First-principles data

HLE17 run on MgCdZn4Se6 (P3m1) finished: calculated smallest direct gap = 1.940 eV
GLLB-SC run on O3-NaCoO2 (R-3m, no. 166), uniaxial strain ε = -1% along [1-100] finished: mean electron effective mass = 1.41 m_e
DFT (r2SCAN) run on V4Pd3Pt (Fmm2, no. 42) finished: density of states within about 0.2 eV of the Fermi level = 1.158 states/eV per atom
DFT (r2SCAN) run on InGa2P2Sb (Imm2, no. 44), (010) biaxial strain, ε = +1% finished: volume = 24.9 Å³/atom
DFT (LDA) run on BaEr2CoO5 (Immm, no. 71) (remark: doubtful) finished: density of states within about 0.2 eV of the Fermi level = 2.426 states/eV per atom, spin polarisation near the Fermi level = -89.69 %, largest spin moment on one atom = 2.697 μB
DFT (r2SCAN) run on Y3Ni2CuAl3 (P-62m, no. 189) finished: lattice constant a = 7.026 Å, lattice constant c = 3.854 Å, density = 5.327 g/cm³, mean distance to the nearest neighbour = 2.695 Å
DFT (r2SCAN) run on Ag2CO3 (P21/m, no. 11) finished: volume = 12.5 Å³/atom; vs measured: volume = 12.57 Å³/atom (diffraction)
TM run on Sr2GeO4 (I4/mmm, no. 139) finished: volume = 13.1 Å³/atom
MACE-MPA-0 (machine-learned potential) run on Ti3Co5 (Cmmm, no. 65) finished: formation energy = -0.35 eV/atom
vdW-DF-C09 run on ZrTaMo2S8 (Pmm2), -1% biaxial strain in the (010) plane finished: density of states within about 0.4 eV of the Fermi level = 0.522 states/eV per atom
r2SCAN+rVV10 run on NbMoSe4 (R3m, no. 160) finished: density of states within about 0.4 eV of the Fermi level = 0.378 states/eV per atom
DFT (r2SCAN) run on Al4Si3GeO14 (R-3m), on the lattice of Sc4Si3GeO14 finished: median energy of the optical transitions = 11.43 eV